PBEsol predicts that niobium diantimonide (C2/m, No. 12) has a V/N of 22.2 Å³ per atom. When it is measured, the volume is 22.35 Å³/atom (diffraction). PBEsol predicts that PdNi2Sn (Fm-3m) has a V/N of 13.6 Å³ per atom. PBE+U gives Co3MgO8Zn4 (P3m1, No. 156) a V/N of 12.3 Å³ per atom. PET-OMat-S (machine-learned potential) predicts that Al5AsNP3 (Cm, No. 8) has a V/N of 18.8 Å³ per atom. PBEsol gives PSbSnZn (Pmm2, No. 25) a V/N of 26.4 Å³ per atom. PBEsol predicts that NiPdPt2Si4 (Pm, No. 6) has a V/N of 14.1 Å³ per atom. MACE-MPA-0 (machine-learned potential) gives ordered W0.75Mo0.25O3 (I4mm, No. 107) (under 12 GPa pressure) a V/N of 13.6 Å³ per atom. LDA gives K4PCl (R-3m) (remark: doubtful: it relaxed to a cell whose proportions differ from the given one's by over 8%) a V/N of 32.9 Å³ per atom. PBE predicts that ordered Hf0.5Ti0.5C (Pmmn, No. 59) has a V/N of 11.4 Å³ per atom. SevenNet-0 (machine-learned potential) predicts that GeO4Zr (P-4m2, No. 115) has a V/N of 11.1 Å³ per atom. Experiment gives GeO4Zr (I41/a) a volume of 10.41 Å³/atom (diffraction). PBE gives O6Si2Sn (C2, No. 5) a V/N of 14.9 Å³ per atom. PBE+U predicts that Ca8VGe2O14 (C2) has a V/N of 13.4 Å³ per atom. r2SCAN gives ordered CuZnAs0.25P0.75 (P-43m, No. 215) a V/N of 15.3 Å³ per atom. PBE+D3(BJ) predicts that Mo4S3Se3Te2 (P3m1) has a V/N of 19.7 Å³ per atom. SevenNet-l3i5 (machine-learned potential) predicts that BiNbO4 (I-4m2) (at 5 GPa) has a V/N of 15.8 Å³ per atom. Measurements on BiNbO4 (P-1) at ambient pressure find a volume of 13.55 Å³/atom (diffraction). PET-MAD-S 1.6+D3(BJ) (machine-learned potential) gives AsSbSe2Te (R3m, No. 160) a V/N of 26.5 Å³ per atom. PBE predicts that CrMoO6 (P4/mmm) has a V/N of 12.9 Å³ per atom. EAM (force field) predicts that Al8MoTi3 (Imm2, No. 44) (biaxially strained by +1.5% in the (001) plane) has a V/N of 17.3 Å³ per atom. MACE-MPA-0 (machine-learned potential) gives O2SnZn (P3m1, No. 156) (remark: doubtful: it relaxed to a cell whose proportions differ from the given one's by over 8%) a V/N of 17.3 Å³ per atom. PET-OMAD-S+D3(BJ) (machine-learned potential) gives ordered HgSe0.25Te0.5S0.25 (Aem2, No. 39) a V/N of 29.5 Å³ per atom. SevenNet-l3i5 (machine-learned potential) gives Hf2O6PbSn (Amm2, No. 38) a V/N of 14.6 Å³ per atom. PBE gives AlIn5Sb6 (Immm, No. 71) a V/N of 27.5 Å³ per atom. r2SCAN gives Al2O6PbZr (I-42m, No. 121) a V/N of 10.3 Å³ per atom. PBE+U predicts that Co3EuGa2 (P6/mmm, No. 191) has a V/N of 15.7 Å³ per atom. r²SCAN+D3(BJ) predicts that CuSe (P4/nmm) (+2.4% biaxial strain in the (001) plane) has a V/N of 19.2 Å³ per atom. In experiments on unstrained CuSe (P63/mmc), the volume is 19.31 Å³/atom (diffraction). rVV10 predicts that β-tin selenide (Cmcm, No. 63) has a V/N of 28.2 Å³ per atom. As measured, SnSe (Fm-3m) has a volume of 27.27 Å³/atom (diffraction). PBEsol gives SrMnBi2 (I-4m2) (+0.75% uniaxial strain along [110]) a V/N of 28.4 Å³ per atom. Experiment gives unstrained SrMnBi2 (I4/mmm) a volume of 30.32 Å³/atom (diffraction). r2SCAN gives ordered Hf0.5Ti0.5O2 (Pmmm, No. 47) (biaxially strained by -1% in the (001) plane) a V/N of 11.3 Å³ per atom. PBE predicts that Al3La2O9Y (Cmmm, No. 65) has a V/N of 10.8 Å³ per atom. PET-OMat-S (machine-learned potential) gives ordered Ta1.5Nb1.5CN2 (Pm, No. 6) (biaxially strained by -0.5% in the (010) plane) a V/N of 11.8 Å³ per atom. GFN1-xTB (tight binding) gives fluorite-type nickel disilicide (under uniaxial strain of -2% in the [111] direction) a V/N of 14.9 Å³ per atom. In the lab, unstrained NiSi2 (Fm-3m) shows a volume of 13.17 Å³/atom (diffraction). LDA gives Hg4MgTe5 (Imm2) a V/N of 33.4 Å³ per atom.